First-principles data

WC predicts that ScPb2TaO6 (P4/mmm) (started as P4/mmm) has a calculated Eg (direct) of 1.890 eV.
GW (G0W0 from PBE) predicts that TiSiO4 (Cmmm) has a calculated Eg (direct) of 2.787 eV.
HSE06@PBE gives rhombohedral LuNaS₂ (R3̄m) (+4.5% strain applied along the [11̄00] axis) a calculated Eg (direct) of 4.343 eV.
DFT-LDA predicts that orthorhombic BeBrF (Ima2) has a calculated Eg (direct) of 5.083 eV.
HSEsol predicts that Li2TiWO6 (R3) (at 3 GPa) has a calculated Eg (direct) of 5.005 eV.
HSE06@PBE gives monoclinic Ga₅InSe₄S₂ (Cm) a calculated Eg (direct) of 1.611 eV.
DFT (PBE) predicts that rhombohedral Al₂InScO₆ (R3) has a calculated Eg (direct) of 3.605 eV.
GW (G0W0 from PBE) gives ZnO a calculated Eg (direct) of 1.770 eV. Measurements on ZnO (P63mc) find a band gap of 3.34 eV.
vdW-DF-C09 predicts that wolframite-type TaScO₄ (biaxial ε∥ = -0.8%, (100) plane) has a calculated Eg (direct) of 4.098 eV.
HSEsol gives CTi3O8 (P3m1) a calculated Eg (direct) of 4.200 eV.
HSE06 hybrid DFT predicts that Cd2TiO4 (Pbam) has a calculated Eg (direct) of 2.929 eV.
GW (G0W0 from PBE) gives orthorhombic Ga₄P₃As (Amm2) a calculated Eg (direct) of 2.057 eV.
PBE+D3(BJ) gives orthorhombic Al₃As₂Sb (Imm2) (biaxial ε∥ = +2%, (001) plane) a calculated Eg (direct) of 1.174 eV.
PBE0 predicts that trigonal Sn₃TiHfS₅Se₅ (P3m1) (biaxial ε∥ = -2.25%, (0001) plane) has a calculated Eg (direct) of 1.196 eV.
DFT-LDA predicts that Sn3CdO4 (C2/m) has a calculated Eg (direct) of 1.007 eV.
HSEsol predicts that tetragonal LiNa₄Br₅ (I4/mmm) (-0.5% strain applied along the [001] axis) has a calculated Eg (direct) of 5.121 eV.
GW (G0W0 from PBE) gives AgCuO (Cmme) (at 2.5 GPa) (remark: doubtful: the gap is so narrow that the bands may be crossed or inverted) a calculated Eg (direct) of 0.142 eV.
GW (G0W0 from PBE) predicts that orthorhombic Ta₂O₅ (Cmmm) (initial space group P2/m) has a calculated Eg (direct) of 4.056 eV. Measurements on Ta2O5 (Amm2) find a band gap of 4.0 eV (powder, diffuse reflectance).
PBE0@PBE gives orthorhombic Al₄P₂AsSb (Pmm2) (+0.5% strain applied along the [100] axis) a calculated Eg (direct) of 2.033 eV.
LAK predicts that Li2TaVO6 (R-3) has a calculated Eg (direct) of 2.051 eV.
DFT-LDA gives monoclinic BiAgO₂ (C2/m) (+1.2% strain applied along the [001] axis) a calculated Eg (direct) of 1.661 eV.
PBE+D3(BJ) gives tetragonal ZrS₂ (I4₁/amd) a calculated Eg (direct) of 0.533 eV.
HSE06@PBE predicts that rhombohedral ZnMgO₂ (R3̄m) has a calculated Eg (direct) of 4.845 eV. When ZnMgO2 (alloy, P63mc) is measured, the band gap is 4.5 eV (film).
GW (G0W0 from LDA) predicts that B1 BaSe (pressure: 0.5 GPa) has a calculated Eg (direct) of 3.253 eV. Experimentally, BaSe (NaCl type, Fm-3m) at ambient pressure has a smallest direct gap of 3.66 eV (single crystal, 2 K, direct gap at X point).
r2SCAN meta-GGA predicts that monoclinic NbTaO₅ (P2/m) (biaxial ε∥ = +0.5%, (100) plane) has a calculated Eg (direct) of 2.217 eV.
DFT-LDA predicts that tetragonal MgB₂H₈ (P4₂nm) has a calculated Eg (direct) of 5.260 eV.
HSE06@PBE predicts that trigonal Al₂GaSb₃ (P3m1) has a calculated Eg (direct) of 0.953 eV.
HSE06@PBE gives Cs2KInI6 (Fm-3m) (+1.2% biaxial strain in the (001) plane) a calculated Eg (direct) of 2.119 eV.
HSE06@PBE gives K3LaI6 (Fm-3m) a calculated Eg (direct) of 4.035 eV.
DFT-LDA predicts that trigonal AlGaIn₄N₆ (P3m1) (+2% strain applied along the [112̄0] axis) has a calculated Eg (direct) of 0.314 eV.
DFT (PBEsol) predicts that monoclinic KSbS₂ (C2/c) has a calculated Eg (direct) of 1.466 eV. In experiments on it, the band gap is 1.67 eV (polycrystal, 300 K, database entry flagged as not calculated).
HSE06@PBE gives HfZr3O8 (Amm2) (+0.75% uniaxial strain along [010]) a calculated Eg (direct) of 6.194 eV.